Calculated properties

compound & space group & functional & result & experimental value \\
\hline
O5SiSrZr & C2/c & r2SCAN+rVV10 & magnetic moment 0.0 μ_B/atom & - \\
RbScTiO4 & R-3 & r2SCAN+rVV10 & ΔEf -3.2 eV per atom & - \\
CuBr & R3m & DFT-HSE06 & calculated minimum direct energy gap 2.31 eV & CuBr (cubic, F-43m): band gap = 2.94 eV (300 K, direct) \\
alpha-N2SZr2 & - & DFT-r2SCAN & ΔEf -2.0 eV per atom & - \\
CoNiSe2 & P-4m2 & DFT-r2SCAN & maximum local magnetic moment 1.95 Bohr magnetons; μ0M 0.00 T; magnitude of the spin polarisation P at the Fermi energy 0.0 %; FM stabilisation energy against the most favourable competing order -58.8 meV per magnetic atom & - \\
RbSb2O5F & I-4m2 & DFT-HSE06 & calculated minimum direct energy gap 3.32 eV & - \\
CrVO4-type titanium(III) phosphate & - & r2SCAN+U & volume per atom 11 Å3/atom & volume = 11.09 Å³/atom (diffraction) \\
AgCl4Cu & P-1 & r2SCAN+D4 & maximum local magnetic moment 0.58 Bohr magnetons; μ0M 0.00 T; FM stabilisation energy against the most favourable competing order -8 meV per magnetic atom & - \\